Calculated properties

[DFT (r2SCAN)] monoclinic Zn2Mg2S3Se in Pm, uniaxially strained by -0.8% along [010]: volume = 21.9 Å³ per atom
[DFT (LDA)] GeSe2 in P63mc (remark: doubtful: it relaxed to a cell whose proportions differ from the given one's by over 8%): volume = 20.9 Å³ per atom
[DFT (r2SCAN)] CrB-type CaSi in Cmcm, -3% uniaxial strain along [100]: volume = 23.3 Å³ per atom; vs experimental value: unstrained CaSi (Cmcm): volume = 24.22 Å³/atom (diffraction)
[DFT (r2SCAN)] β-PbO2, (100) plane strained biaxially by +1.2%: volume = 14.2 Å³ per atom; vs experimental value: unstrained PbO2 (P42/mnm): volume = 13.88 Å³/atom (diffraction)
[HSEsol] trigonal ZrLiSe2 in P-3m1, uniaxially strained by -1.5% along [0001]: volume = 19.2 Å³ per atom
[DFT-PBEsol] cubic HgSrCs2Cl6 in Fm-3m: volume = 32.2 Å³ per atom
[DFT (r2SCAN)] In3GaP2Sb2 in R3m, +1.2% biaxial strain in the (0001) plane: volume = 29.2 Å³ per atom
[DFT (r2SCAN)] monoclinic SnCa2GeSe4 in P2/m: volume = 25.9 Å³ per atom
[DFT (r2SCAN)] monoclinic PtLi2Cs2O4 in C2/m: volume = 14.6 Å³ per atom
[OFR2] tetragonal HgCd2MgSe4 in I-42m, (001) plane strained biaxially by -1.2%: volume = 27.6 Å³ per atom
[hybrid DFT (HSE06)] tetragonal InZn2AgSe4 in I-42m: volume = 25.6 Å³ per atom
[DFT (LDA)] HfTi5C3N3 in P4mm: volume = 9.8 Å³ per atom
[rVV10] Pb5SnS5Te in P3m1, -1% biaxial strain in the (11-20) plane: volume = 28.9 Å³ per atom
[MS2] tetragonal V2Te in I4/mmm: volume = 15.7 Å³ per atom
[rVV10] Cl in Fmmm, at 2 GPa: volume = 24.5 Å³ per atom; vs experimental value: Cl (Cmce) at ambient pressure: volume = 27.89 Å³/atom (55 K, diffraction)
[PET-OMAD-S (machine-learned potential)] tetragonal Ni3Nb2Mg in P4/mmm, (001) plane strained biaxially by -0.8%: volume = 13.7 Å³ per atom
[HSEsol] GaAl5NAs5 in P3m1: volume = 20.2 Å³ per atom
[MACE-MPA-0 (machine-learned potential)] K6B2AsP3 in P1: volume = 29.6 Å³ per atom
[DFT (r2SCAN)] triclinic CaBr4 in P-1: volume = 31.9 Å³ per atom
[MS1] tetragonal RhPt5 in P4/mmm: volume = 14.6 Å³ per atom
[DFT (LDA)] tetragonal ZnAg2F4 in I-4: volume = 19.3 Å³ per atom
[DFT-PBEsol] Si4C3Ge in P-43m, +3% biaxial strain in the (001) plane: volume = 13.0 Å³ per atom
[PET-OMAD-S (machine-learned potential)] rhombohedral GaHgSe2 in R-3m: volume = 21.2 Å³ per atom
[DFT (r2SCAN)] rhombohedral Al5InN6 in R3: volume = 11.2 Å³ per atom
[PET-OMAD-S (machine-learned potential)] Al4GaNAs4 in I-4: volume = 19.5 Å³ per atom
[DFT-PBEsol] tetragonal GaZnMg4 in I422: volume = 19.8 Å³ per atom
[DFT-PBEsol] MgHgS2 in R3m: volume = 24.0 Å³ per atom
[SevenNet-l3i5 (machine-learned potential)] CoAgTe4 in P2/m, at 1 GPa: volume = 25.0 Å³ per atom
[DFT (LDA)] rhombohedral ordered GaAs0.8Sb0.2 in R3m: volume = 23.3 Å³ per atom
[PET-OMAD-S (machine-learned potential)] monoclinic Al2Zn4Cd in C2/m: volume = 16.4 Å³ per atom
[PET-OMat-S (machine-learned potential)] CaAgP in F-43m: volume = 22.3 Å³ per atom; vs experimental value: CaAgP (P-62m): volume = 19.93 Å³/atom (diffraction)
[DFT (LDA)] CsRbCd2P2 in P4mm, -0.8% biaxial strain in the (001) plane: volume = 26.3 Å³ per atom